Computed values

When spinel ZnGa2O4 is calculated with HSE06 hybrid DFT, the electronic permittivity is 3.65. In the lab, it shows an electronic permittivity of 3.78 (single crystal, infrared ellipsometry).

When K2Mg(CO3)2 [R-3m] is calculated with HSE06 hybrid DFT, the energy of formation is -2.0 eV per atom.

We ran OFR2 on B2 RuAl [Pm-3m] and found that its lattice constant a is 2.977 Å. Experiment gives RuAl (Pm-3m) a = 2.992 Å (quoted from Fleischer et al.).

When defect chalcopyrite HgGa2Se4 [I-4] is calculated with B3LYP, the lattice constant a is 5.947 Å and the lattice constant c is 11.101 Å. In experiments on it, a = 5.715, c = 10.78 Å (defect chalcopyrite, 298 K).

We ran HISS on Cs2Hg6S7 [P42nm] (on the r2SCAN+rVV10 structure) and found that its calculated band gap is 1.9 eV. When Cs2Hg6S7 (P42nm) is measured, the band gap is 1.65 eV.

We ran r2SCANh on chalcopyrite ZnSiAs2 and found that its calculated least direct gap is 1.87 eV. Measurements on it find a smallest direct gap of 2.12 eV (300 K, reflectance spectra).

We ran G0W0@r2SCAN on Cs2Sb [Pnma] (after r2SCAN+rVV10 structural relaxation) and found that its calculated band gap is 1.2 eV.

When calomel (HgCl) is calculated with r2SCAN+rVV10, the calculated band gap is 2.7 eV. As measured, it has a band gap of 3.5 eV.

When rutile MgF2 [P42/mnm] is calculated with DFT-LDA, the elastic constant C33 is 215 GPa, the elastic constant C44 is 55.4 GPa and the elastic constant C66 is 107 GPa. As measured, MgF2 (P42/mnm) has a C33 of 201 GPa (single crystal), a C44 of 56.5 GPa (single crystal) and a C66 of 95.5 GPa (tetragonal, single crystal, 298 K).

When karrooite (MgTi2O5) is calculated with rVV10, the volume is 12 Å³ per atom. In the lab, MgTi2O5 (Cmcm) shows a volume of 11.37 Å³/atom (diffraction).

We ran MS2 on OsO4 [C2/c] and found that its energy of formation is -0.9 eV per atom. When it is measured, the formation enthalpy is -93.4 kcal/mol, or -0.81 eV/atom (298 K, yellow form).

When huntite-type GdFe3(BO3)4 is calculated with r2SCAN meta-GGA, the energy of formation is -2.4 eV per atom.

We ran BLYP on rutile-type OsO2 and found that its lattice constant a is 4.567 Å and its lattice constant c is 3.237 Å. When it is measured, a = 4.51, c = 3.19 Å (tetragonal).

We ran LAK on NdB6 [Pm-3m] and found that its bulk modulus is 180 GPa. In experiments on NdB6 (Pm-3m), the bulk modulus is 205 GPa (single crystal, 200 K, ultrasonic).

We ran BEEF-vdW, with its ensemble's spread on antifluorite Na2Te and found that its energy of formation is -1.0 eV per atom. Experimentally, it has a formation enthalpy of -1.207 eV/atom (298 K).

We ran vdW-DF2 on Ca(OH)2 [P-3m1] and found that its volume is 12 Å³ per atom. When Ca(OH)2 (P-3m1) is measured, the volume is 10.84 Å³/atom (83 K, diffraction).

When BaCuTeF [P4/nmm] is calculated with vdW-DF2, the energy of formation is -2.1 eV per atom.

We ran BEEF-vdW on filled skutterudite LaFe4Sb12 and found that its energy of formation is -0.1 eV per atom.

When L21 Cu2MnAl is calculated with BLYP, the spin moment of Mn is 3.39 μB. As measured, it has an ordered moment of 3.7 μB (for Mn, 77 K, neutron diffraction).

When Zn2Te3O8 [C2/c] is calculated with HSE06, corrected for spin-orbit coupling, the calculated band gap is 4.8 eV. Experimentally, it has a band gap of 3.75 eV (single crystal, optical absorption).

When α-TeO2 is calculated with BLYP, the calculated band gap is 2.7 eV. Measurements on TeO2 (P41212) find an optical gap of 3.75 eV (α).

When ZrCl4 [P2/c] is calculated with GGA-PBE, the calculated least direct gap is 3.77 eV.

When defect chalcopyrite ZnIn2Te4 (after r2SCAN+rVV10 structural relaxation) is calculated with mBJ, the calculated least direct gap is 1.65 eV. Measurements on ZnIn2Te4 (I-4) find a smallest direct gap of 1.87 eV (reflectivity).

When Mo2BC [Cmcm] is calculated with DFT-LDA, the elastic constant C33 is 618 GPa, the elastic constant C44 is 187 GPa and the elastic constant C66 is 193 GPa.

We ran r2SCAN+D4, Reuss's bound, as under hydrostatic pressure on NbSe3 [P21/m] and found that its bulk modulus is 36 GPa.

We ran BEEF-vdW on inverse spinel CoGa2O4 [Imma] and found that its spin moment of Co is 2.49 μB.

When LaRu4P12 [Im-3] is calculated with SCAN, the bulk modulus is 177 GPa. In the lab, it shows a bulk modulus of 172 GPa (filled skutterudite).

When Cs2SnP2Se6 [P21/c] is calculated with revPBE (remark: it relaxed far from the starting structure), the lattice constant a is 10.865 Å, the lattice constant b is 14.108 Å, the lattice constant c is 11.626 Å and the cell angle β is 95.50 degrees.

We ran r2SCAN+rVV10 on WB4 [P63/mmc] and found that its elastic constant C33 is 1025 GPa, its elastic constant C44 is 178 GPa and its elastic constant C66 is 233 GPa.

We ran HSE06 hybrid DFT on antifluorite Be2C and found that its calculated band gap is 1.9 eV.

When SrMgF4 [P21] is calculated with B3LYP, the energy of formation is -4.1 eV per atom.

When 1T-ZrS2 is calculated with r2SCAN+rVV10, harmonic, the highest phonon at Γ with LO-TO splitting is 350 cm⁻¹.